## Al3GaP2As2 [No. 38], under uniaxial strain of +0.8% in the [100] direction
r2SCAN meta-GGA results
energy relative to the unstrained cell: 0.551 meV/atom
uniaxial stress, positive in tension: 1.018 GPa

## La3O4Br [P4/mmm], on the lattice of Ac3O4Br
r2SCAN meta-GGA results
mean distance to the nearest neighbour: 2.559 Å
mean distance from the La site to its first shell of neighbours: 2.459 Å

## Au3Cu [Pm-3m], -1% biaxial strain in the (110) plane
HSE06 hybrid DFT results
remark: doubtful: the k-mesh, or the interpolation on it, may be too coarse
density of states within about 0.2 eV of the Fermi level: 0.271 states/eV per atom
mean Fermi velocity: 9.848 10⁵ m/s

## YTiB4 [Immm], on the lattice of YZrB4
mBEEF results
density of states within about 0.2 eV of the Fermi level: 0.256 states/eV per atom

## alpha-CuGaO2, ε_biax = +1% in the (10-10) plane
DFT-LDA results
remark: without LO-TO splitting
highest zone-center phonon frequency: 711 cm-1
experimental value: unstrained CuGaO2 (rhombohedral delafossite, R-3m): highest zone-centre phonon 729 cm⁻¹ (Raman spectroscopy)

## NaInGa2S4 [No. 87]
HISS results
hole mass (harmonic mean over directions): 1.521 m_e
shear modulus (Hill average): 9.95 GPa
Young's modulus (Hill average): 27.18 GPa
highest zone-centre vibration of the computed cell: 399.9 cm⁻¹
Poisson's ratio (Hill average): 0.365

## 2H-WSe2 [P63/mmc]
GW (G0W0@PBEsol) results
computed band gap: 1.32 eV
experimental value: band gap 1.2 eV (n-type)

## In4Br3Cl [Cm]
SevenNet-l3i5 (machine-learned potential) results
formation energy: -0.78 eV/atom

## theta-Al2O3 [No. 12]
CAM-B3LYP results
computed band gap: 10.02 eV
experimental value: band gap 7.4 eV (θ)

## HgPb3Se3Te [No. 160]
r2SCAN meta-GGA results
lattice constant a: 10.24 Å
lattice constant c: 8.551 Å
density: 7.612 g/cm³
mean distance to the nearest neighbour: 2.773 Å
shortest distance from Pb to its first shell of neighbours: 2.837 Å
longest distance from Pb to its first shell of neighbours: 3.567 Å

## Na2In2S3Se [No. 5], at the lattice parameters of Ag2In2S3Se
HSE06 hybrid DFT results
computed smallest direct gap: 3.169 eV
experimental value: unstrained NaInS1.5Se0.5 (alloy, R-3m): band gap 2.89 eV (optical reflectance)

## MgSnPAs [Cc]
DFT-LDA results
mean electron effective mass: 0.09 m_e

## Al3NbO7 [No. 63]
GGA-PBEsol results
remark: doubtful
mean electronic relative permittivity: 4.194
long-wavelength refractive index (mean over directions): 2.048

## AlGaSnI6 [No. 146], under uniaxial strain of -0.5% in the [1-100] direction
PET-OMat-S+D3(BJ) (machine-learned potential) results
lowest optical phonon at the zone centre (negative if imaginary): 22.82 cm⁻¹

## CaB2SiO6 [R-3]
GGA-PBEsol results
lowest optical phonon at the zone centre (negative if imaginary): 191.8 cm⁻¹
mean electronic relative permittivity: 3.178
mean lattice thermal conductivity at 300 K: 14.15 W/(m K)
lattice thermal conductivity across the c axis at 300 K: 16.96 W/(m K)
lattice thermal conductivity along the c axis at 300 K: 8.533 W/(m K)
mean lattice thermal conductivity at 300 K with a single isotope of each element: 14.36 W/(m K)

## NbP2 [No. 71]
HSE06 hybrid DFT results
volume: 15.9 Å³/atom

## In3AlSb4 [Pm]
r2SCAN meta-GGA results
remark: without LO-TO splitting
highest zone-center phonon frequency: 298 cm-1

## Cu2SnSb [No. 160]
GGA-PBEsol results
lowest optical phonon at the zone centre (negative if imaginary): 90.73 cm⁻¹
resistivity from phonons at 300 K (in the basal plane): 15.90 μΩ cm
resistivity from phonons at 300 K (along c): 14.27 μΩ cm
electron-phonon coupling constant λ: 0.755
electrons' mean free path at 300 K: 6.367 nm

## KNbS3 [No. 38]
GGA-PBEsol results
volume: 23.0 Å³/atom

## MgZrTeO6 [P312], +2% biaxial strain in the (11-20) plane
rSCAN results
computed smallest direct gap: 3.208 eV

## Hf3SiC [No. 63]
r2SCAN meta-GGA results
lowest optical phonon at the zone centre (negative if imaginary): 96.47 cm⁻¹

## Mg2LaZnP3 [No. 194]
HSE06 hybrid DFT results
mean electron effective mass: 0.43 m_e

## Ti2GeSi [No. 38]
PET-OMat-S (machine-learned potential) results
formation energy: -0.40 eV/atom

## BiSbTe5 [No. 8], under uniaxial strain of -1% in the [010] direction
GW (G0W0@PBEsol) results
computed band gap: 0.76 eV

## Cd4Zn3S6Se [No. 160], ε_biax = -0.5% in the (0001) plane
Stillinger-Weber (force field) results
volume: 22.8 Å³/atom

## TeS2 [No. 164], ε_biax = +1.5% in the (0001) plane
r2SCAN+D3(BJ) results
energy relative to the unstrained cell: 3.866 meV/atom
mean in-plane stress, positive in tension: 1.702 GPa

## Hg7S3Te4 [No. 44]
GGA-PBEsol results
volume: 30.2 Å³/atom

## WGe2 [I4/mmm]
HSE06 hybrid DFT results
volume: 14.9 Å³/atom

## Ge4S5O3 [No. 1]
HSE06 hybrid DFT results
bulk modulus: 21 GPa

## B2NP [No. 115], ε_biax = +1.6% in the (001) plane
rev-vdW-DF2 results
mean electron effective mass: 0.30 m_e

## Ba3Ca [No. 225]
r2SCAN meta-GGA results
remark: doubtful
mean Fermi velocity: 2.025 10⁵ m/s

## VZn3Cu2 [No. 123]
HISS+SOC results
density of states within about 0.2 eV of the Fermi level: 0.275 states/eV per atom